We ran SevenNet-l3i5 (machine-learned potential) on NaAgSe (space group P4/mmm) (2 + 2 superlattice) and found that its shear modulus (Hill average) is 9.58 GPa, its Young's modulus (Hill average) is 26.43 GPa, its Poisson's ratio (Hill average) is 0.380, its longitudinal speed of sound in a polycrystal is 3.211 km/s, its transverse speed of sound in a polycrystal is 1.415 km/s and its elastic Debye temperature is 164.2 K. We ran PET-OMAD-S+D3(BJ) (machine-learned potential) on WMoS2Se2 (space group P-6m2) (superlattice with 1/1 periodicity) and found that its shear modulus (Hill average) is 52.16 GPa, its Young's modulus (Hill average) is 128.3 GPa, its elastic constant C11 is 228.6 GPa, its elastic constant C12 is 57.38 GPa, its elastic constant C13 is 24.92 GPa and its elastic constant C33 is 103.5 GPa. When PtAs2 (space group C2/c) is calculated with GGA-PBE, the shear modulus (Hill average) is 47.85 GPa, the Young's modulus (Hill average) is 121.5 GPa, the highest zone-centre vibration of the computed cell is 279.7 cm⁻¹, the Poisson's ratio (Hill average) is 0.269, the longitudinal speed of sound in a polycrystal is 4.061 km/s and the transverse speed of sound in a polycrystal is 2.282 km/s. When FeCo2Ni intermetallic (space group P4/mmm) is calculated with MEAM (force field), the shear modulus (Hill average) is 89.59 GPa, the Young's modulus (Hill average) is 235.9 GPa, the elastic constant C11 is 298.6 GPa, the elastic constant C12 is 146.6 GPa, the elastic constant C13 is 187.1 GPa and the elastic constant C33 is 293.0 GPa. When PdPtGeSi (space group Pm) (1 + 1 superlattice) is calculated with PET-OMAD-S (machine-learned potential), the shear modulus (Hill average) is 57.43 GPa, the Young's modulus (Hill average) is 153.6 GPa, the highest zone-centre vibration of the computed cell is 360.2 cm⁻¹, the Poisson's ratio (Hill average) is 0.337, the longitudinal speed of sound in a polycrystal is 4.641 km/s and the transverse speed of sound in a polycrystal is 2.299 km/s. We ran PET-OMAD-S (machine-learned potential) on CdMgSeS (space group Pc) (superlattice with 2/2 periodicity) and found that its shear modulus (Hill average) is 14.83 GPa and its Young's modulus (Hill average) is 40.68 GPa. In the lab, TiO2 (P42/mnm) shows a shear modulus of 115 GPa (rutile, isotropic average), a Young's modulus of 284.2 GPa (density 4250 kg/m3, read from graph), a C11 of 267.4 GPa (rutile, single crystal), a C12 of 177 GPa, a C13 of 150 GPa (rutile) and a C33 of 483.95 GPa (rutile, single crystal, 298 K). We ran PET-OMat-S (machine-learned potential) on rutile TiO2 (space group P42/mnm) and found that its shear modulus (Hill average) is 111.0 GPa, its Young's modulus (Hill average) is 283.1 GPa, its elastic constant C11 is 263.3 GPa, its elastic constant C12 is 168.0 GPa, its elastic constant C13 is 151.2 GPa and its elastic constant C33 is 466.8 GPa. We ran MEAM (force field) on MnCoNi intermetallic (space group I4mm) and found that its shear modulus (Hill average) is 69.78 GPa, its Young's modulus (Hill average) is 185.2 GPa, its elastic constant C11 is 293.1 GPa, its elastic constant C12 is 101.7 GPa, its elastic constant C13 is 144.8 GPa and its elastic constant C33 is 238.2 GPa. When Fe2PdPtNi4 (space group Pm) (2 + 2 superlattice) is calculated with MACE-MPA-0 (machine-learned potential), the shear modulus (Hill average) is 90.75 GPa, the Young's modulus (Hill average) is 236.2 GPa, the Poisson's ratio (Hill average) is 0.301, the longitudinal speed of sound in a polycrystal is 5.445 km/s, the transverse speed of sound in a polycrystal is 2.903 km/s and the elastic Debye temperature is 416.2 K. When Cd3Zn3S2Se2Te2 (space group Pm) (superlattice with 1/1 periodicity) is calculated with Stillinger-Weber (force field), the shear modulus (Hill average) is 31.22 GPa and the Young's modulus (Hill average) is 80.57 GPa. We ran PET-OMat-S (machine-learned potential) on Mg3Zn3S2Se4 (space group Pmn21) (2 + 2 superlattice) and found that its shear modulus (Hill average) is 21.74 GPa, its Young's modulus (Hill average) is 57.38 GPa, its Poisson's ratio (Hill average) is 0.320, its longitudinal speed of sound in a polycrystal is 4.680 km/s, its transverse speed of sound in a polycrystal is 2.410 km/s and its elastic Debye temperature is 278.6 K. When PdFe2 intermetallic (space group I4/mmm) is calculated with MACE-MPA-0 (machine-learned potential), the shear modulus (Hill average) is 50.55 GPa, the Young's modulus (Hill average) is 135.7 GPa, the highest zone-centre vibration of the computed cell is 218.6 cm⁻¹, the Poisson's ratio (Hill average) is 0.342, the longitudinal speed of sound in a polycrystal is 4.845 km/s and the transverse speed of sound in a polycrystal is 2.372 km/s. When Ga2In2P2SbAs (space group Pmm2) (superlattice with 1/1 periodicity) is calculated with MACE-MPA-0 (machine-learned potential), the shear modulus (Hill average) is 26.34 GPa, the Young's modulus (Hill average) is 68.68 GPa, the Poisson's ratio (Hill average) is 0.304, the Vickers hardness (empirical estimate) is 3.978 GPa, the longitudinal speed of sound in a polycrystal is 4.361 km/s and the transverse speed of sound in a polycrystal is 2.316 km/s. When L10 PdNi (superlattice with 1/1 periodicity) is calculated with MACE-MPA-0 (machine-learned potential), the shear modulus (Hill average) is 73.61 GPa, the Young's modulus (Hill average) is 193.7 GPa, the Poisson's ratio (Hill average) is 0.316, the longitudinal speed of sound in a polycrystal is 5.138 km/s, the transverse speed of sound in a polycrystal is 2.667 km/s and the elastic Debye temperature is 375.6 K. When NiCuAl2 intermetallic (space group P4/mmm) is calculated with PET-OMat-S (machine-learned potential), the shear modulus (Hill average) is 55.76 GPa, the Young's modulus (Hill average) is 147.3 GPa, the elastic constant C11 is 170.2 GPa, the elastic constant C12 is 123.0 GPa, the elastic constant C13 is 121.2 GPa and the elastic constant C33 is 162.9 GPa. We ran MACE-MPA-0 (machine-learned potential) on HfSn3Se8 (hafnium tin selenide) (space group R-3m) and found that its shear modulus (Hill average) is 16.33 GPa, its Young's modulus (Hill average) is 41.10 GPa, its elastic constant C11 is 54.11 GPa, its elastic constant C12 is 18.47 GPa, its elastic constant C13 is 13.68 GPa and its elastic constant C33 is 55.85 GPa. We ran MACE-MPA-0+D3(BJ) (machine-learned potential) on Ga6P5As (space group Cm) and found that its shear modulus (Hill average) is 41.29 GPa, its Young's modulus (Hill average) is 106.4 GPa, its highest zone-centre vibration of the computed cell is 373.1 cm⁻¹, its Poisson's ratio (Hill average) is 0.289, its Vickers hardness (empirical estimate) is 6.234 GPa and its longitudinal speed of sound in a polycrystal is 5.659 km/s. In experiments on GaAs (F-43m), the shear modulus is 46.6 GPa, the Young's modulus is 119 GPa (single crystal), the C11 is 118.8 GPa (single crystal, 300 K), the C12 is 53.8 GPa (zincblende, 300 K, recommended value), the C44 is 59.4 GPa (at room temperature, on a single crystal) and the Poisson's ratio is 0.23. When GaAs (gallium arsenide) is calculated with PET-OMAD-S (machine-learned potential), the shear modulus (Hill average) is 37.44 GPa, the Young's modulus (Hill average) is 93.90 GPa, the elastic constant C11 is 96.98 GPa, the elastic constant C12 is 46.94 GPa, the elastic constant C44 is 49.05 GPa and the Poisson's ratio (Hill average) is 0.254. We ran PET-OMat-S (machine-learned potential) on CoNiGe4 (cobalt nickel germanide) (space group P4/mmm) and found that its shear modulus (Hill average) is 34.53 GPa, its Young's modulus (Hill average) is 94.87 GPa, its elastic constant C11 is 168.4 GPa, its elastic constant C12 is 109.3 GPa, its elastic constant C13 is 98.90 GPa and its elastic constant C33 is 177.3 GPa. When V2ZrHfSi2Ge2 (space group Pmm2) (superlattice with 1/1 periodicity) is calculated with MACE-MPA-0 (machine-learned potential) (remark: doubtful: it relaxed to a cell whose proportions differ from the given one's by over 8%), the shear modulus (Hill average) is 44.87 GPa, the Young's modulus (Hill average) is 118.8 GPa, the Poisson's ratio (Hill average) is 0.323, the longitudinal speed of sound in a polycrystal is 4.907 km/s, the transverse speed of sound in a polycrystal is 2.508 km/s and the elastic Debye temperature is 327.4 K. We ran SevenNet-0 (machine-learned potential) on InAlO3 (indium aluminum oxide) (space group Cm) and found that its shear modulus (Hill average) is 32.11 GPa, its Young's modulus (Hill average) is 90.04 GPa, its highest zone-centre vibration of the computed cell is 736.1 cm⁻¹, its Poisson's ratio (Hill average) is 0.402, its longitudinal speed of sound in a polycrystal is 6.058 km/s and its transverse speed of sound in a polycrystal is 2.450 km/s. We ran PET-OMat-S (machine-learned potential) on PdNiSe4 (palladium nickel selenide) (space group P2/m) and found that its shear modulus (Hill average) is 21.49 GPa, its Young's modulus (Hill average) is 56.99 GPa and its highest zone-centre vibration of the computed cell is 256.9 cm⁻¹. We ran PET-MAD-S 1.6+D3(BJ) (machine-learned potential) on Janus SnSSe (space group P3m1) and found that its shear modulus (Hill average) is 20.51 GPa, its Young's modulus (Hill average) is 52.11 GPa, its elastic constant C11 is 116.2 GPa, its elastic constant C12 is 41.69 GPa, its elastic constant C13 is 14.33 GPa and its elastic constant C33 is 35.58 GPa. We ran MACE-MPA-0 (machine-learned potential) on Al3P2As (space group Cm) and found that its shear modulus (Hill average) is 38.19 GPa, its Young's modulus (Hill average) is 100.1 GPa, its highest zone-centre vibration of the computed cell is 419.0 cm⁻¹, its Poisson's ratio (Hill average) is 0.311, its Vickers hardness (empirical estimate) is 5.766 GPa and its longitudinal speed of sound in a polycrystal is 7.070 km/s.